DFT results

[r2SCAN+rVV10] DyPb2S6U (space group R3): nearest neighbours (U–S) = 2.61 Å, nearest neighbours (Dy–S) = 2.69 Å, nearest neighbours (Pb–S) = 2.94 Å
[r2SCAN shifted to the HSE06 gap] KS4Sc2Tl (space group P-6m2): refractive index at 589 nm (across c) = 2.66, refractive index at 589 nm (along c) = 2.64
[r2SCAN+rVV10] C14H15NOS (space group Pc): gap slope with pressure = -83.6 meV/GPa, theoretical gap slope with log volume = 0.92 eV, theoretical least direct gap slope with log volume = 1.23 eV, hydrostatic bulk modulus = 11.1 GPa
[r2SCAN meta-GGA] Ag2GaZn (space group Imm2): permittivity at 633 nm (ε1) = -18, permittivity at 633 nm (ε2) = 26
[r2SCAN meta-GGA] Ga2Pd7Sr3 (space group R-3m): nearest neighbours (Pd–Ga) = 2.51 Å, nearest neighbours (Pd–Pd) = 2.80 Å, nearest neighbours (Sr–Ga) = 3.27 Å, nearest neighbours (Sr–Pd) = 3.27 Å
[r2SCAN+rVV10 shifted to the HSE06 gap] BiCa3Sb (space group Pmmn): refractive index at 589 nm (along a) = 4.09, refractive index at 589 nm (along b) = 4.19, refractive index at 589 nm (along c) = 4.31
[r2SCAN+U+rVV10] vanadium(IV) fluoride (VF4) (space group Pnnm): volume = 13.3 Å³/atom [measured: VF4 (P21/c): volume 12.83 Å³/atom (diffraction)]
[r2SCAN meta-GGA] Cr2Hf4In5 (space group P2/m): mean Bader basin volume (Hf) = 17.3 Å³, mean Bader basin volume (Cr) = 17.3 Å³, mean Bader basin volume (In) = 25.1 Å³
[r2SCAN meta-GGA] Al3Rh2Sr2 (space group C2/m): permittivity at 633 nm (ε1) = -1.9, permittivity at 633 nm (ε2) = 9.9
[r2SCAN meta-GGA] CuS3SbSr (space group Pbam): hole mass (along c) = 1.4 m_e, hole mass (along b) = 1.4 m_e, hole mass (along a) = 5.9 m_e
[r2SCAN meta-GGA] Nb6FeIr (space group Pm-3): states at Fermi level with spin-orbit coupling = 0.82 per eV per atom, cohesive energy with spin-orbit coupling = 6.39 eV/atom
[r2SCAN meta-GGA] Cr4Ga3N3Zr2 (space group C2/c): states at the Fermi level per eV per atom of its element (Zr 4d) = 0.59, states at the Fermi level per eV per atom of its element (Cr 3d) = 1.24, states at the Fermi level per eV per atom of its element (Ga 4s) = 0.010, states at the Fermi level per eV per atom of its element (Ga 4p) = 0.11, states at the Fermi level per eV per atom of its element (N 2p) = 0.093
[r2SCAN meta-GGA] Ag5CaIn7 (space group Imm2): mean Bader charge (Ca) = 1.38 e, mean Bader charge (Ag) = -0.34 e, mean Bader charge (In) = 0.04 e
[r2SCAN meta-GGA] As5Fe12 (space group R32): resistivity times mean free path along worst axis = 58.2 ×10⁻¹⁶ Ω m², spin polarisation of current = 41 %
[r2SCAN meta-GGA] Ac3I2O10 (space group I4/mmm): formation energy = -2.15 eV/atom
[r2SCAN meta-GGA] B4FeSc (space group Pbam): mean Bader charge (Sc) = 1.69 e, mean Bader charge (Fe) = 0.41 e, mean Bader charge (B) = -0.53 e